Calculated properties

SnGeSi4 (Imm2, No. 44), (001) in-plane biaxial strain of +1.5% | HSE06@PBE | computed smallest direct gap 0.673 eV
SiSn (P63mc, No. 186) | GFN1-xTB (tight binding) | elastic constant C44 18.49 GPa | Poisson's ratio (Hill average) 0.346 | Vickers hardness (empirical estimate) 3.305 GPa | longitudinal speed of sound in a polycrystal 4.575 km/s | transverse speed of sound in a polycrystal 2.222 km/s | elastic Debye temperature 246.3 K
FeNiB2 (Amm2, No. 38), under uniaxial strain of -0.75% in the [100] direction | PBE | longest distance from Fe to its first shell of neighbours 2.150 Å | mean transverse strain 0.257 %
InF3 (Pm-3m, No. 221), (001) in-plane biaxial strain of -2.4% | LDA | volume 16.6 Å³ per atom; vs measured: unstrained InF3 (R-3c): volume 15.19 Å³/atom (diffraction)
cubic SrTiO3 (Pm-3m), +2.4% biaxial strain in the (110) plane, other dimensions held | GW (G0W0 from PBE) | computed smallest direct gap 3.417 eV; vs measured: unstrained SrTiO3 (cubic perovskite, Pm-3m): smallest direct gap 3.77 eV (single crystal, 300 K, spectroscopic ellipsometry)
Ga2SbAs (P-4m2, No. 115), (100) in-plane biaxial strain of +3% | MACE-MPA-0 (machine-learned potential) | volume 27.8 Å³ per atom
Pt2Ge (Pnma, No. 62), with the lattice vectors of Co2Ge | PBEsol | mean distance to the nearest neighbour 2.326 Å | mean distance from the Pt site to its 13 nearest neighbours 2.559 Å
MoSeTe (R3m, No. 160), (0001) in-plane biaxial strain of +2% | LDA | energy relative to the unstrained cell 9.605 meV/atom | mean in-plane stress, positive in tension 3.555 GPa
SnSiC2 (R3m, No. 160) | PBE | lattice constant a 3.348 Å | lattice constant c 16.51 Å | density 5.308 g/cm³ | mean distance to the nearest neighbour 1.961 Å
Na8VBi4 (Fd-3m) | PBE | volume 32.1 Å³ per atom
MgZn2O3 (P3m1, No. 156), (0001) in-plane biaxial strain of -0.75% | HSE06@PBE | computed band gap 2.96 eV; vs measured: MgZn2O3 (alloy, P63mc): band gap 3.99 eV (film, optical transmission)
PbGeSe2Te, 2D sheet, with the lattice vectors of PbSnSe2Te | LDA (VWN) (remark: doubtful: the average over energy may be far from the value at the Fermi level itself, and can even change the other way) | density of states within about 0.2 eV of the Fermi level 0.683 states/eV per atom
PtPdGeSi (Pmc21, No. 26), with the lattice vectors of PtNiGeSi | r²SCAN | computed band gap 0.00 eV
HfW3Mo2N6 (C2/m), at 2 GPa | LDA | volume 9.9 Å³ per atom
PbSnTi2O6 (P4/mmm) | r²SCAN | formation energy -2.48 eV per atom
spinel MgGa2O4 | PBE0@PBE | computed band gap 6.02 eV
TaN (Fm-3m, No. 225), with the lattice vectors of CrN | LDA (VWN) | density of states within about 0.2 eV of the Fermi level 0.330 states/eV per atom
NiPtCu (P3m1, No. 156) | PET-OMat-S (machine-learned potential) | volume 13.0 Å³ per atom
SbAl2PAs2 (Cm) | PBE | volume 25.1 Å³ per atom
In6P5As (P3m1, No. 156) | GFN1-xTB (tight binding) | bulk modulus 65 GPa
W3MoS8 (Pmm2, No. 25) | rev-vdW-DF2 | computed smallest direct gap 1.454 eV; vs measured: Mo0.25W0.75S2 (alloy, P63/mmc): optical gap 1.9 eV (1 layer, reflectance contrast at room temperature)
Ag | PET-OMat-S (machine-learned potential) | bulk modulus 87 GPa; vs measured: bulk modulus 101 GPa
InScO3 (R32, No. 155) | PBEsol | density 5.649 g/cm³ | mean distance to the nearest neighbour 2.096 Å | lattice constant a 5.408 Å | lattice constant c 14.47 Å | mean distance from the Sc site to its 6 nearest neighbours 2.129 Å
WC-type VN (P-6m2, No. 187) | SevenNet-0 (machine-learned potential) | volume 8.6 Å³ per atom; vs measured: VN (Fm-3m): volume 8.82 Å³/atom (293 K, diffraction)
shandite-type Co3Sn2S2 | PBEsol | formation energy -0.46 eV per atom
InAlPAs (Pmm2, No. 25) | WC (remark: without LO-TO splitting) | highest zone-center phonon 401 cm⁻¹
GeZrO3 (Amm2, No. 38), at 1.5 GPa | HSE03 | computed band gap 3.19 eV
RuRh (C2), -1% biaxial strain in the (010) plane | r²SCAN | volume 13.5 Å³ per atom
BiSbAs2O10 (P-1, No. 2), (100) in-plane biaxial strain of +1% | HSE06@PBE | computed band gap 2.30 eV
In5NAs4 (R3m, No. 160), applied [0001]–[1-100] shear of +4.5% | r²SCAN | density of states within about 0.2 eV of the Fermi level 0.070 states/eV per atom | energy relative to the unstrained cell 3.857 meV/atom | shear stress 1.052 GPa
alpha-MoGe2 | SevenNet-l3i5 (machine-learned potential) | formation energy -0.18 eV per atom
TiPb2S4Se2 (P-3m1) | PBE+D3(BJ) (remark: doubtful) | lattice constant c 17.24 Å